First-principles data

- ordered InAs₀.₇₅P₀.₂₅ (space group P4̄3m, no. 215): LDA estimated Vickers hardness (empirical correlation) 4.357 GPa, longitudinal wave velocity of the polycrystalline aggregate 4.273 km s⁻¹, transverse sound velocity v_t of the polycrystalline aggregate 2.288 km s⁻¹, Debye characteristic temperature from elastic data 253.8 K
- zinc-blende InSb: PW91 estimated Vickers hardness (empirical correlation) 3.013 GPa, longitudinal wave velocity of the polycrystalline aggregate 3.445 km s⁻¹, transverse sound velocity v_t of the polycrystalline aggregate 1.911 km s⁻¹, Debye characteristic temperature from elastic data 192.0 K [experiment: Knoop hardness 2.2 GPa, longitudinal speed of sound 3.7 km/s, transverse speed of sound 1.91 km/s (293 K), Debye temperature 200 K (calorimetric, limit at 0 K)]
- zinc-blende GaP: PET-OMAD-S (machine-learned potential) estimated Vickers hardness (empirical correlation) 6.793 GPa, longitudinal wave velocity of the polycrystalline aggregate 5.769 km s⁻¹, transverse sound velocity v_t of the polycrystalline aggregate 3.289 km s⁻¹, Debye characteristic temperature from elastic data 400.2 K [experiment: Knoop hardness 945 kgf/mm², or 9.27 GPa (300 K), longitudinal speed of sound 6.3 km/s, transverse speed of sound 3.75 km/s, Debye temperature 445 K (zincblende)]
- diamond-cubic Ge (space group Fd3̄m, no. 227): GFN1-xTB (tight binding) estimated Vickers hardness (empirical correlation) 4.942 GPa, longitudinal wave velocity of the polycrystalline aggregate 4.780 km s⁻¹, transverse sound velocity v_t of the polycrystalline aggregate 2.572 km s⁻¹, Debye characteristic temperature from elastic data 294.8 K [experiment: Vickers hardness 7.5 GPa (single crystal, 300 K), longitudinal speed of sound 5400 m/s (low frequency), transverse speed of sound 3.207 km/s (cubic, 0 K), Debye temperature 374 K (pure)]
- In3GaAs4 (space group P-43m): AM05 (remark: doubtful: the k-mesh, or the interpolation on it, may be too coarse) estimated Vickers hardness (empirical correlation) 3.287 GPa, longitudinal wave velocity of the polycrystalline aggregate 4.008 km s⁻¹, transverse sound velocity v_t of the polycrystalline aggregate 2.002 km s⁻¹, Debye characteristic temperature from elastic data 222.1 K
- ZB GaAs: MACE-MPA-0 (machine-learned potential) estimated Vickers hardness (empirical correlation) 5.016 GPa, longitudinal wave velocity of the polycrystalline aggregate 4.629 km s⁻¹, transverse sound velocity v_t of the polycrystalline aggregate 2.557 km s⁻¹, Debye characteristic temperature from elastic data 295.6 K [experiment: Knoop hardness 750 kgf/mm² (cubic, 298 K), longitudinal speed of sound 5.2 km/s (293 K), transverse speed of sound 3.35 km/s (300 K), Debye temperature 350 K]
- zinc-blende AlP (space group F-43m): MACE-MPA-0+D3(BJ) (machine-learned potential) estimated Vickers hardness (empirical correlation) 6.601 GPa, longitudinal wave velocity of the polycrystalline aggregate 8.183 km s⁻¹, transverse sound velocity v_t of the polycrystalline aggregate 4.276 km s⁻¹, Debye characteristic temperature from elastic data 523.6 K [experiment: microindentation hardness 5.5 GPa, Debye temperature 687 K (300 K)]
- α-Sn (space group Fd3̄m, no. 227): r2SCAN estimated Vickers hardness (empirical correlation) 3.821 GPa, longitudinal wave velocity of the polycrystalline aggregate 3.723 km s⁻¹, transverse sound velocity v_t of the polycrystalline aggregate 2.131 km s⁻¹, Debye characteristic temperature from elastic data 214.7 K [experiment: Debye temperature 210 K (gray, calorimetric, low-temperature limit); Sn (I41/amd): longitudinal speed of sound 3.32 km/s (298 K), transverse speed of sound 1740 m/s; Sn (bct, I41/amd): Vickers hardness 5 kgf/mm² (annealed)]